{"compound": "PbGeSi14", "space_group": "P-42m", "method": "PBE", "atomic volume [Å³ per atom]": 21.6}
{"compound": "tetragonal Pb2BiVO6", "space_group": "P4/mmm", "method": "PBE+U", "remark": "not the ground state", "calculated E_g [eV]": 0.00}
{"compound": "orthorhombic AuCuSn2", "space_group": "Pmma", "system": "+3% uniaxial deformation along [010]", "method": "PBE", "calculated E_g [eV]": 0.00}
{"compound": "Bi2Te3", "space_group": "R-3m", "system": "-0.8% biaxial strain in the (0001) plane", "method": "PET-OMAD-S+D3(BJ) (machine-learned potential)", "atomic volume [Å³ per atom]": 31.3, "lab value": "unstrained Bi2Te3 (R-3m): volume 33.87 Å³/atom (diffraction)"}